Computed values

Crystal & Space group & System & Method & Remark & Maximum zone-center phonon frequency (no LO-TO splitting) [cm⁻¹] & experiment \\
\hline
triclinic Ga$_{3}$InPAs$_{2}$Sb & P1, no. 1 & - & PET-OMAD-S (machine-learned potential) & without LO-TO splitting & 332 & - \\
tetragonal caesium superoxide & - & - & optB88-vdW & without LO-TO splitting & 1111 & highest zone-centre phonon 1136 cm⁻¹ (single crystal, Raman) \\
orthorhombic AgTiLaN & Cmcm, no. 63 & - & SevenNet-l3i5 (machine-learned potential) & without LO-TO splitting & 542 & - \\
monoclinic Ni$_{3}$Sr$_{2}$O$_{8}$ & C2/m, no. 12 & - & PET-OMat-S+D3(BJ) (machine-learned potential) & without LO-TO splitting & 638 & - \\
hexagonal In$_{2}$CuAg & P$\bar{6}$m2, no. 187 & - & PET-OMat-S (machine-learned potential) & without LO-TO splitting & 174 & - \\
tetragonal RhRuHf$_{4}$ & P4/mmm, no. 123 & - & PET-OMat-S (machine-learned potential) & without LO-TO splitting & 174 & - \\
C2H5N3S3 & Cc & - & rVV10 & without LO-TO splitting & 3335 & - \\
Mo15Sn2Se19 & R-3c & -3% biaxial strain in the (0001) plane & PBEsol & without LO-TO splitting & 317 & - \\
tetragonal CuSiP$_{2}$ & I$\bar{4}$2d, no. 122 & - & PET-MAD-S 1.6 (machine-learned potential) & without LO-TO splitting & 446 & - \\
tetragonal Pd$_{2}$Co$_{3}$ & P4/mmm, no. 123 & - & MACE-MPA-0 (machine-learned potential) & without LO-TO splitting & 213 & - \\
tetragonal AgPt$_{4}$Sr$_{2}$P$_{3}$ & P$\bar{4}$m2, no. 115 & - & PET-MAD-S 1.6 (machine-learned potential) & without LO-TO splitting & 344 & - \\
cubic Al$_{4}$MgCa & F$\bar{4}$3m, no. 216 & - & r2SCAN & without LO-TO splitting & 388 & - \\
orthorhombic CuLaBaS$_{3}$ & Cmcm, no. 63 & - & MACE-MPA-0 (machine-learned potential) & without LO-TO splitting & 295 & - \\
triclinic C$_{8}$H$_{10}$ClN$_{3}$O & P$\bar{1}$, no. 2 & - & PET-OMAD-S+D3(BJ) (machine-learned potential) & doubtful: it relaxed to a cell whose proportions differ from the given one's by over 8%; without LO-TO splitting & 3385 & - \\
tetragonal Gd$_{3}$O$_{2}$F$_{4}$ & I4/mmm, no. 139 & - & PBEsol & without LO-TO splitting & 504 & - \\
tetragonal SnGa$_{3}$Ag$_{2}$Sc$_{6}$ & I4mm, no. 107 & - & MACE-MPA-0 (machine-learned potential) & without LO-TO splitting & 219 & - \\
tetragonal GaRhIrSc$_{3}$ & I4/mmm, no. 139 & - & PET-MAD-S 1.6 (machine-learned potential) & without LO-TO splitting & 299 & - \\
rhombohedral Al$_{2}$GaB$_{2}$As$_{5}$ & R3m, no. 160 & - & PET-OMat-S (machine-learned potential) & without LO-TO splitting & 619 & - \\
MgIn2 & I4/mmm & +1.5% uniaxial strain along [110] & vdW-DF-cx & doubtful: the differences between the cells may be largely numerical noise or rounding; without LO-TO splitting & 188 & - \\
rhombohedral ZnPt$_{4}$Nb$_{2}$Mg & R$\bar{3}$m, no. 166 & - & PBEsol & without LO-TO splitting & 355 & - \\
Lu2ScNbO7 & Cmcm & - & MACE-MPA-0 (machine-learned potential) & without LO-TO splitting & 934 & - \\
rhombohedral Ga$_{2}$InBAs$_{4}$ & R3m, no. 160 & - & PET-OMat-S (machine-learned potential) & without LO-TO splitting & 598 & - \\
antifluorite dimagnesium germanide & Fm$\bar{3}$m, no. 225 & - & r2SCAN & without LO-TO splitting & 264 & - \\
tetragonal Rb$_{2}$SbSeCl$_{5}$ & I4mm, no. 107 & - & PET-MAD-S 1.6 (machine-learned potential) & without LO-TO splitting & 290 & - \\